Simulation summary

[DFT-PBEsol] CaRhSiN (space group P4/nmm): lowest optical phonon at the zone centre (negative if imaginary) = 104.2 cm⁻¹, resistivity from phonons at 300 K (in the basal plane) = 30.91 μΩ cm, resistivity from phonons at 300 K (along c) = 182.3 μΩ cm, electron-phonon coupling constant λ = 0.249, electrons' mean free path at 300 K = 14.29 nm
[HSE12] TaCuZn2 (space group P4mm): density of states within about 0.2 eV of the Fermi level = 0.290 states/eV per atom, mean Fermi velocity = 8.556 10⁵ m/s
[DFT-PBEsol] Cu3N (space group Pm-3m), under uniaxial strain of +3% in the [111] direction: lowest optical phonon at the zone centre (negative if imaginary) = 77.21 cm⁻¹
[DFT (r2SCAN)] Cs2SrSnTe4 (space group I-42m), on the lattice of Rb2SrSnTe4: lowest optical phonon at the zone centre (negative if imaginary) = 41.16 cm⁻¹
[PET-OMat-S (machine-learned potential)] KAgGeCl6 (space group F-43m): volume = 25.8 Å³ per atom
[DFT-PBEsol] Pt2B (space group Pnnm): resistivity at 300 K = 12.9 μΩ cm
[DFT-PBEsol] La2AuCu (space group Fm-3m): density of states within about 0.2 eV of the Fermi level = 0.961 states/eV per atom, mean Fermi velocity = 3.672 10⁵ m/s
[r2SCAN+D3(BJ)] GaSeCl (space group P21/m) (remark: without LO-TO splitting): highest zone-center phonon frequency = 425 cm⁻¹
[PET-MAD-S 1.6 (machine-learned potential)] Sc4InB2S (space group P-6m2): bulk modulus = 71 GPa
[hybrid DFT (HSE06)] Nb4Mo (space group I4/m): density of states within about 0.2 eV of the Fermi level = 1.013 states/eV per atom
[DFT (r2SCAN)] V3Ru (space group Cmcm), using the Ti3Ru cell parameters: mean distance to the nearest neighbour = 2.689 Å, mean distance from the V site to its 14 nearest neighbours = 2.904 Å
[DFT-PBEsol] Sn4GeTe5 (space group I4) (remark: without LO-TO splitting): highest zone-center phonon frequency = 116 cm⁻¹
[HSE12] Pd3In (space group R-3m): density of states within about 0.4 eV of the Fermi level = 0.417 states/eV per atom
[r2SCAN+SOC] CdHfN2 (space group R-3m): formation energy = -0.95 eV per atom
[DFT-PBEsol] SnPbGe2Si8 (space group P1), -1.2% biaxial strain in the (010) plane: energy relative to the unstrained cell = 3.242 meV/atom, mean in-plane stress, positive in tension = -1.923 GPa
[HLE17] In2O3 (space group Pbcn), -1.5% (010) biaxial strain: computed smallest direct gap = 1.911 eV [observed: unstrained In2O3 (Ia-3): optical gap = 3.7 eV (roughly, the onset of strong absorption, above a weak onset, at an unstated temperature)]